Q: What does r2SCAN meta-GGA give for MgTi2H6 in Immm?
A: The atomic volume is 7.6 Å^3/atom.

Q: What does r2SCAN+D4 give for P4TeS4 in P-1?
A: The atomic volume is 26.8 Å^3/atom.

Task: estimate the r2SCAN meta-GGA result for ZnLi2B2O5 in P1.
Answer: atomic volume 9.7 Å^3/atom

Task: estimate the r2SCAN+rVV10 result for potassium copper scandium chloride (K2CuScCl6) in P21 (no spin).
Answer: atomic volume 24.7 Å^3/atom

Task: estimate the HSE06 hybrid DFT result for TlCu3S2 in P63/mmc.
Answer: atomic volume 27.0 Å^3/atom

Experimentally, BaSe2 (C2/c) has a volume of 33.10 Å³/atom (diffraction).
Task: estimate the HSE06 hybrid DFT result for BaSe2 (barium diselenide) in I4/mcm.
Answer: atomic volume 31.6 Å^3/atom

Task: estimate the r2SCAN+U result for lanthanum cobalt ruthenium oxide (La2CoRuO6) in P21/c.
Answer: atomic volume 12.5 Å^3/atom

Task: estimate the r2SCAN meta-GGA result for titanium copper phosphide (Ti3Cu2P4) in P-3m1.
Answer: atomic volume 15.0 Å^3/atom

Q: What does r2SCAN meta-GGA give for intermetallic MnPt2Cu in P4/mmm?
A: The atomic volume is 14.1 Å^3/atom.

Q: What does r2SCAN meta-GGA give for LiCr2O4 in Fd-3m?
A: The atomic volume is 9.8 Å^3/atom.

In the lab, CaMnF5 (P2/c) shows a volume of 14.28 Å³/atom (293 K, diffraction).
Q: What does r2SCAN+U give for calcium manganese fluoride (CaMnF5) in Immm?
A: The atomic volume is 14.9 Å^3/atom.

Task: estimate the r2SCAN meta-GGA result for BiSbO3 in R-3.
Answer: atomic volume 16.1 Å^3/atom